Calculated properties

DFT (PBEsol) run on PdCuNiSn (Pmm2, No. 25) finished: average volume per atom = 14 Å3/atom
PET-OMAD-S (machine-learned potential) run on In5GaSb6 (Pm, No. 6) finished: average volume per atom = 34 Å3/atom
DFT (r2SCAN) run on cubic perovskite KNiF3 (Pm-3m, No. 221), (001)-plane biaxial strain: -3% finished: average volume per atom = 12 Å3/atom
MACE-MPA-0+D3(BJ) (machine-learned potential) run on Sc2GaAlN4 (Imm2, No. 44) finished: average volume per atom = 10 Å3/atom
rSCAN run on HfNF (F-43m, No. 216) finished: average volume per atom = 11 Å3/atom
MACE-MPA-0 (machine-learned potential) run on ordered Ta0.5Nb0.5C (P-3m1, No. 164) finished: average volume per atom = 11 Å3/atom
MACE-MPA-0 (machine-learned potential) run on Hf5B4N (R-3m, No. 166) finished: average volume per atom = 14 Å3/atom
PET-OMat-S (machine-learned potential) run on calcium-ferrite-type CaCo2O4 finished: average volume per atom = 10 Å3/atom
DFT (r2SCAN) run on BaAl4 (I4/mmm, No. 139), at a pressure of 2 GPa finished: average volume per atom = 23 Å3/atom
DFT (PBE) run on SnGeSi2O8 (Pm, No. 6) finished: average volume per atom = 10 Å3/atom
DFT (PBE) run on Ag3BO3 (R-3c, No. 167), (0001)-plane biaxial strain: +0.75% finished: average volume per atom = 14 Å3/atom; vs experiment: unstrained Ag3BO3 (R-3c): volume = 13.59 Å³/atom (diffraction)
DFT (PBEsol) run on GaAlInP3 (Cm, No. 8) finished: average volume per atom = 22 Å3/atom
DFT (LDA) run on CsAlSiO4 (P1, No. 1) finished: average volume per atom = 15 Å3/atom; vs experiment: CsAlSiO4 (Pna21): volume = 16.22 Å³/atom (diffraction)
DFT (PBEsol) run on ordered W0.5Mo0.5 (Cmme, No. 67), (001)-plane biaxial strain: -1.6% finished: average volume per atom = 15 Å3/atom
PET-OMAD-S (machine-learned potential) run on KSrVO4 (Pnma, No. 62), (100)-plane biaxial strain: +1.5% finished: average volume per atom = 15 Å3/atom; vs experiment: unstrained KSrVO4 (Pnma): volume = 15.30 Å³/atom (diffraction)
PBE+D3(BJ) run on α-BeI2, uniaxial strain ε = -0.8% along [001] finished: average volume per atom = 33 Å3/atom; vs experiment: unstrained BeI2 (Ibam): volume = 34.29 Å³/atom (diffraction)
rVV10 run on Ag2CdSnO4 (P4mm) finished: average volume per atom = 16 Å3/atom
DFT (PBE) run on CuGaW2O8 (P2, No. 3), (001)-plane biaxial strain: -3% finished: average volume per atom = 11 Å3/atom
DFT (PBE) run on In2GaAl3P6 (P3m1, No. 156) finished: average volume per atom = 23 Å3/atom
rigid-ion Morse (force field) run on monoclinic ZrO2, (001)-plane biaxial strain: +1.5% finished: average volume per atom = 12 Å3/atom; vs experiment: unstrained ZrO2 (P21/c): volume = 11.72 Å³/atom (diffraction)
SCAN run on Mg4SSeTe2 (P-42m, No. 111) finished: average volume per atom = 29 Å3/atom
DFT (PBEsol) run on LaAlS3 (I-4m2) finished: average volume per atom = 25 Å3/atom
DFT (r2SCAN) run on CdMgZn2Se2Te2 (Cmm2) finished: average volume per atom = 28 Å3/atom
MACE-MPA-0 (machine-learned potential) run on Sr2HfSnO6 (C2/m, No. 12), at a pressure of 3 GPa finished: average volume per atom = 14 Å3/atom